First-principles data

[GGA-PBEsol] Sn2GeSe2S [Cm]: calculated density = 5.758 g/cm³, average nearest-neighbor distance = 2.726 Å, lattice constant a = 21.15 Å, lattice parameter b = 4.059 Å, c = 7.123 Å, lattice angle β of the conventional cell = 109.3 °
[HISS+SOC] TcBa2H7 [#8]: calculated electronic band gap = 3.17 eV
[r²SCAN] TiNH [F-43m], +1.5% shear strain between [001] and [110]: calculated direct band gap = 0.881 eV
[r²SCAN] Lu2YAlO6 [R-3] (remark: without LO-TO splitting): maximum zone-center phonon frequency (no LO-TO splitting) = 668 cm-1
[N12] K2CsCl3 [#164]: atomic volume = 34.8 A^3/atom
[r²SCAN] Hf2CN4 [#164]: conduction-band effective mass = 0.91 m₀
[HSE] TiNbAs [P4/nmm]: calculated electronic band gap = 0.00 eV
[PET-MAD-S 1.6 (machine-learned potential)] Sr3SSe2 [#164]: softest optical mode frequency at q = 0 (negative if unstable) = 78.95 cm-1, directionally averaged lattice thermal conductivity κL at 300 K = 7.019 W/(m·K), κL (⊥ c, 300 K) = 7.292 W/(m·K), phonon thermal conductivity along the c-axis at 300 K = 6.475 W/(m·K), directionally averaged lattice thermal conductivity at 300 K without isotope scattering = 7.190 W/(m·K)
[HSE] AgPt2Y [#139] (remark: doubtful: it includes the strain energy of another functional's geometry): ΔHf = -0.89 eV atom⁻¹
[GGA-PBEsol] MgV2O6 [C2/m], -2.4% uniaxial strain along [100]: polarization-averaged long-wavelength refractive index = 2.045
[GGA-PBEsol] BaTa2O6 [C2/m]: directionally averaged hole effective mass (harmonic mean) = 1.256 m₀, GH = 44.34 GPa, aggregate Young's modulus Y (VRH) = 114.8 GPa, Poisson's ratio from the Hill-averaged bulk and shear moduli = 0.294, vL (polycrystal) = 4.631 km s⁻¹
[r2SCAN+D3(BJ)] 2H-WSe2 [P63/mmc]: softest optical mode frequency at q = 0 (negative if unstable) = 22.66 cm-1, directionally averaged lattice thermal conductivity κL at 300 K = 39.51 W/(m·K), κL (⊥ c, 300 K) = 57.81 W/(m·K), phonon thermal conductivity along the c-axis at 300 K = 2.905 W/(m·K), directionally averaged lattice thermal conductivity at 300 K without isotope scattering = 42.59 W/(m·K) [measured: thermal conductivity 40 W/(m K) (in the basal plane, 295 K, time-domain thermoreflectance), thermal conductivity 2.45 W/(m K) (along c, 295 K, time-domain thermoreflectance)]
[r²SCAN] half-Heusler HfCoBi [F-43m]: ΔHf = -0.35 eV atom⁻¹
[r2SCANh] Hg2AgBS4 [#82], using the AgHg2BSe4 cell parameters: calculated electronic band gap = 0.69 eV
[GGA-PBEsol] Ta2TiN [#129], using the TiV2N cell parameters: N(E) within ~0.2 eV of EF = 0.508 states/eV per atom
[HSE] CuSc2Si2 [#127]: N(E) within ~0.2 eV of EF = 0.391 states/eV per atom
[PET-MAD-S 1.6 (machine-learned potential)] MgHfN2 [R-3m]: directionally averaged lattice thermal conductivity κL at 300 K = 19.11 W/(m·K), κL (⊥ c, 300 K) = 20.96 W/(m·K), phonon thermal conductivity along the c-axis at 300 K = 15.40 W/(m·K), directionally averaged lattice thermal conductivity at 300 K without isotope scattering = 19.45 W/(m·K)
[r2SCAN+SOC] Y2N [#166]: ΔHf = -1.24 eV atom⁻¹
[DFT-LDA] AgIn2AsS2 [I-4m2]: bulk modulus B = 66 GPa
[SevenNet-0 (machine-learned potential)] Ga2ZnLa [#123]: atomic volume = 22.3 A^3/atom
[HSE06+D3] MgCaPCl [#166]: softest optical mode frequency at q = 0 (negative if unstable) = 69.98 cm-1
[r²SCAN] Gd3CuO6 [P-1] (remark: doubtful): directionally averaged hole effective mass (harmonic mean) = 1.377 m₀
[PET-MAD-S 1.6 (machine-learned potential)] Mg4KAs3 [#166] (remark: without LO-TO splitting): maximum zone-center phonon frequency (no LO-TO splitting) = 348 cm-1
[M06-SX] PtSO4 [#82]: calculated electronic band gap = 4.38 eV